Ge2Te3 in C2/m, temperature: 300 | r²SCAN+U+rVV10 | lattice thermal conductivity along the most conductive direction at 300 K (BTE, r2SCAN+U) 0.66 W/m-K | r2SCAN+U BTE mean phonon thermal conductivity at 300 K neglecting phonon-isotope scattering 0.55 W/m-K | r2SCAN+U BTE 4ph share of heat-carrying phonon scattering at T = 300 K 22.7 % | thermal-conductivity-weighted median phonon mean free path Λ50 at 300 K (Boltzmann transport, r2SCAN with Hubbard U) 3.8 nm | κph,a (300 K, r2SCAN+U BTE) 0.62 W/m-K | κ_lat,b (300 K, BTE, r²SCAN+U) 0.66 W/m-K
NaFeSnO4 in Pnma, temperature: 300 | r²SCAN+U (remark: without scattering by spins) | lattice thermal conductivity along the most conductive direction at 300 K (BTE, r2SCAN+U) 11.47 W/m-K | r2SCAN+U BTE mean phonon thermal conductivity at 300 K neglecting phonon-isotope scattering 6.69 W/m-K | κph,a (300 K, r2SCAN+U BTE) 3.57 W/m-K | κ_lat,b (300 K, BTE, r²SCAN+U) 11.47 W/m-K | lattice thermal conductivity along the c axis at 300 K (BTE, r2SCAN+U) 4.88 W/m-K
ZrWO4 in P2/c, temperature: 300 | r²SCAN+U (remark: without scattering by spins) | lattice thermal conductivity along the most conductive direction at 300 K (BTE, r2SCAN+U) 16.38 W/m-K | r2SCAN+U BTE mean phonon thermal conductivity at 300 K neglecting phonon-isotope scattering 12.84 W/m-K | κph,a (300 K, r2SCAN+U BTE) 12.07 W/m-K | κ_lat,b (300 K, BTE, r²SCAN+U) 9.83 W/m-K | lattice thermal conductivity along the c axis at 300 K (BTE, r2SCAN+U) 16.35 W/m-K
TiSnO4 in P-42_1m, temperature: 300 | r²SCAN+U | lattice thermal conductivity along the most conductive direction at 300 K (BTE, r2SCAN+U) 11.48 W/m-K | r2SCAN+U BTE mean phonon thermal conductivity at 300 K neglecting phonon-isotope scattering 11.03 W/m-K | r2SCAN+U BTE 4ph share of heat-carrying phonon scattering at T = 300 K 8.2 % | thermal-conductivity-weighted median phonon mean free path Λ50 at 300 K (Boltzmann transport, r2SCAN with Hubbard U) 27.9 nm | κph,a (300 K, r2SCAN+U BTE) 10.63 W/m-K | κ_lat,b (300 K, BTE, r²SCAN+U) 10.63 W/m-K
Mg3FeO4 in C2/m, temperature: 300 | r²SCAN+U (remark: without scattering by spins) | lattice thermal conductivity along the most conductive direction at 300 K (BTE, r2SCAN+U) 24.11 W/m-K | r2SCAN+U BTE mean phonon thermal conductivity at 300 K neglecting phonon-isotope scattering 20.62 W/m-K | κph,a (300 K, r2SCAN+U BTE) 19.69 W/m-K | κ_lat,b (300 K, BTE, r²SCAN+U) 16.63 W/m-K | lattice thermal conductivity along the c axis at 300 K (BTE, r2SCAN+U) 23.04 W/m-K
LiNiSnO4 in Imma, temperature: 300 | r²SCAN+U (remark: without scattering by spins) | lattice thermal conductivity along the most conductive direction at 300 K (BTE, r2SCAN+U) 12.57 W/m-K | r2SCAN+U BTE mean phonon thermal conductivity at 300 K neglecting phonon-isotope scattering 10.90 W/m-K | κph,a (300 K, r2SCAN+U BTE) 12.57 W/m-K | κ_lat,b (300 K, BTE, r²SCAN+U) 10.40 W/m-K | lattice thermal conductivity along the c axis at 300 K (BTE, r2SCAN+U) 9.02 W/m-K
Ag2CuMnO4 in C2/m, temperature: 300, grain: 20 | r²SCAN+U (remark: without scattering by spins) | lattice thermal conductivity along the most conductive direction at 300 K (BTE, r2SCAN+U) 23.14 W/m-K | r2SCAN+U BTE mean phonon thermal conductivity at 300 K neglecting phonon-isotope scattering 17.33 W/m-K | κph,a (300 K, r2SCAN+U BTE) 19.40 W/m-K | κ_lat,b (300 K, BTE, r²SCAN+U) 23.14 W/m-K | lattice thermal conductivity along the c axis at 300 K (BTE, r2SCAN+U) 8.14 W/m-K
B-site ordered inverse spinel NiFe2O4 in P4_122, temperature: 300 | r²SCAN+U (remark: without scattering by spins) | lattice thermal conductivity along the most conductive direction at 300 K (BTE, r2SCAN+U) 28.34 W/m-K | r2SCAN+U BTE mean phonon thermal conductivity at 300 K neglecting phonon-isotope scattering 27.22 W/m-K | κph,a (300 K, r2SCAN+U BTE) 26.29 W/m-K | κ_lat,b (300 K, BTE, r²SCAN+U) 26.29 W/m-K | lattice thermal conductivity along the c axis at 300 K (BTE, r2SCAN+U) 28.34 W/m-K [measured: NiFe2O4 (Fd-3m): thermal conductivity = 12.3 W/(m K) (polycrystal, 93.3% dense, 300 K, laser flash diffusivity); NiFe2O4 (inverse spinel, Fd-3m): thermal conductivity = 3.8 W/(m K) (298 K, approximate value)]